According to DFT-r2SCAN, Ca3LaNi2 [C2/m, no. 12] has a maximum atomic magnetic moment μ_max of 0.11 μB, a net magnetization of 0.00 T, a magnitude of the spin polarisation P at the Fermi energy of 4 % and an energy of the lowest non-ferromagnetic order relative to the ferromagnetic state of 8 meV per magnetic atom. According to DFT-r2SCAN, ZnRuO4 [P2/c, no. 13] has a maximum atomic magnetic moment μ_max of 0.80 μB, a net magnetization of 0.00 T and an energy of the lowest non-ferromagnetic order relative to the ferromagnetic state of -47 meV per magnetic atom. According to DFT-r2SCAN, Li2La2Co15 [R-3m] has a maximum atomic magnetic moment μ_max of 1.90 μB, a net magnetization of 1.12 T, a magnitude of the spin polarisation P at the Fermi energy of 62 % and an energy of the lowest non-ferromagnetic order relative to the ferromagnetic state of 155 meV per magnetic atom. At the DFT-r2SCAN level, DyFe2Al [P-3m1, no. 164] (remark: 4f moments left out) shows a maximum atomic magnetic moment μ_max of 2.69 μB, a net magnetization of 0.75 T, a magnitude of the spin polarisation P at the Fermi energy of 18 % and an energy of the lowest non-ferromagnetic order relative to the ferromagnetic state of 13 meV per magnetic atom. At the DFT-r2SCAN level, TiMo3N4 [Pm-3m, no. 221] shows a maximum atomic magnetic moment μ_max of 0.87 μB, a net magnetization of 0.07 T, a magnitude of the spin polarisation P at the Fermi energy of 3 % and an energy of the lowest non-ferromagnetic order relative to the ferromagnetic state of -34 meV per magnetic atom. According to DFT-r2SCAN, Sr2CoN2 [I4/mmm] has a maximum atomic magnetic moment μ_max of 2.06 μB, a net magnetization of 0.00 T and an energy of the lowest non-ferromagnetic order relative to the ferromagnetic state of -11 meV per magnetic atom. At the r2SCAN+rVV10 level, LiVTe2 [C2/m] shows a maximum atomic magnetic moment μ_max of 2.12 μB, a net magnetization of 0.26 T, a magnitude of the spin polarisation P at the Fermi energy of 81 % and an energy of the lowest non-ferromagnetic order relative to the ferromagnetic state of 8 meV per magnetic atom. According to DFT-r2SCAN, Fe3Co4Ge2 [P-3m1, no. 164] has a maximum atomic magnetic moment μ_max of 3.06 μB, a net magnetization of 1.62 T, a magnitude of the spin polarisation P at the Fermi energy of 41 % and an energy of the lowest non-ferromagnetic order relative to the ferromagnetic state of 103 meV per magnetic atom. At the DFT-r2SCAN level, MnNi3Ga [C2/c] shows a maximum atomic magnetic moment μ_max of 3.51 μB, a net magnetization of 0.00 T, a magnitude of the spin polarisation P at the Fermi energy of 0.00 % and an energy of the lowest non-ferromagnetic order relative to the ferromagnetic state of -7 meV per magnetic atom. According to r2SCAN+rVV10, thiospinel MgCr2S4 has a maximum atomic magnetic moment μ_max of 2.79 μB, a net magnetization of 0.54 T and an energy of the lowest non-ferromagnetic order relative to the ferromagnetic state of 8 meV per magnetic atom. According to DFT-r2SCAN, Y3FeAl3Si2 [P-62m] has a maximum atomic magnetic moment μ_max of 2.17 μB, a net magnetization of 0.00 T, a magnitude of the spin polarisation P at the Fermi energy of 0.00 % and an energy of the lowest non-ferromagnetic order relative to the ferromagnetic state of -225 meV per magnetic atom. At the DFT-r2SCAN level, ZrTi2Ge [P42/n] shows a maximum atomic magnetic moment μ_max of 0.79 μB, a net magnetization of 0.00 T, a magnitude of the spin polarisation P at the Fermi energy of 0.00 % and an energy of the lowest non-ferromagnetic order relative to the ferromagnetic state of -45 meV per magnetic atom. Experiment gives CaMnBi2 (P4/nmm) an ordered moment of 3.73 μB (for Mn, 10 K, neutron powder diffraction). According to DFT-r2SCAN, CaMnBi2 [P4/nmm, no. 129] has a maximum atomic magnetic moment μ_max of 4.26 μB, a net magnetization of 0.00 T, a magnitude of the spin polarisation P at the Fermi energy of 0.00 % and an energy of the lowest non-ferromagnetic order relative to the ferromagnetic state of -260 meV per magnetic atom. According to DFT-r2SCAN, Gd3SbO3 [C2/m] has a maximum atomic magnetic moment μ_max of 6.86 μB, a net magnetization of 0.00 T and an energy of the lowest non-ferromagnetic order relative to the ferromagnetic state of -9 meV per magnetic atom. According to r2SCAN+U, Mn3(PO4)2 [P21/c, no. 14] (remark: the magnetic order is undecided) has a maximum atomic magnetic moment μ_max of 4.25 μB, a net magnetization of 0.37 T and an energy of the lowest non-ferromagnetic order relative to the ferromagnetic state of -10 meV per magnetic atom. In the lab, Ba2MnWO6 (Fm-3m) shows an ordered moment of 4.5 μB (for Mn, give or take 0.1, at 2 K, by neutron diffraction, on a powder). According to r2SCAN+U, double perovskite Ba2MnWO6 [Fm-3m, no. 225] has a maximum atomic magnetic moment μ_max of 4.24 μB, a net magnetization of 0.00 T and an energy of the lowest non-ferromagnetic order relative to the ferromagnetic state of -8 meV per magnetic atom. Experiment gives Fe0.75Rh0.25 (alloy) a saturation moment per atom of 2.39 μB (0 K). At the DFT-r2SCAN level, Fe3Rh [P-6m2, no. 187] shows a maximum atomic magnetic moment μ_max of 3.05 μB, a net magnetization of 0.00 T, a magnitude of the spin polarisation P at the Fermi energy of 0.00 % and an energy of the lowest non-ferromagnetic order relative to the ferromagnetic state of -57 meV per magnetic atom. Experimentally, MnSb (P63/mmc) has an ordered moment of 3.3 μB (NiAs type, powder, for Mn, 293 K, magnetic form factor extrapolated to zero scattering vector, neutron diffraction) and a saturation magnetisation of 0.892 T (298 K). According to DFT-r2SCAN, hexagonal MnSb has a maximum atomic magnetic moment μ_max of 3.88 μB, a net magnetization of 1.00 T, a magnitude of the spin polarisation P at the Fermi energy of 4 % and an energy of the lowest non-ferromagnetic order relative to the ferromagnetic state of 80 meV per magnetic atom. At the DFT-r2SCAN level, Ti2VO5 [C2/c, no. 15] (remark: the magnetic order is undecided) shows a maximum atomic magnetic moment μ_max of 1.85 μB, a net magnetization of 0.00 T and an energy of the lowest non-ferromagnetic order relative to the ferromagnetic state of -4 meV per magnetic atom. According to r2SCAN+U, TaMoO5 [C2/c, no. 15] (remark: the magnetic order is undecided) has a maximum atomic magnetic moment μ_max of 0.54 μB, a net magnetization of 0.14 T and an energy of the lowest non-ferromagnetic order relative to the ferromagnetic state of 0.0 meV per magnetic atom. At the DFT-r2SCAN level, MgFePt6 [P4/mmm, no. 123] shows a maximum atomic magnetic moment μ_max of 3.56 μB, a net magnetization of 0.46 T, a magnitude of the spin polarisation P at the Fermi energy of 17 % and an energy of the lowest non-ferromagnetic order relative to the ferromagnetic state of 29.3 meV per magnetic atom. According to DFT-PBEsol, HfMnSb2 [P-3m1, no. 164] has a maximum atomic magnetic moment μ_max of 3.07 μB, a net magnetization of 0.44 T, a magnitude of the spin polarisation P at the Fermi energy of 2 % and an energy of the lowest non-ferromagnetic order relative to the ferromagnetic state of 9 meV per magnetic atom. According to DFT-r2SCAN, Mn4N3 [I4/mmm, no. 139] has a maximum atomic magnetic moment μ_max of 3.34 μB, a net magnetization of 0.124 T and a magnitude of the spin polarisation P at the Fermi energy of 46 %. According to DFT-r2SCAN, ErMnAl [Imma] (remark: 4f moments left out) has a maximum atomic magnetic moment μ_max of 3.72 μB, a net magnetization of 0.00 T, a magnitude of the spin polarisation P at the Fermi energy of 0.00 % and an energy of the lowest non-ferromagnetic order relative to the ferromagnetic state of -60 meV per magnetic atom.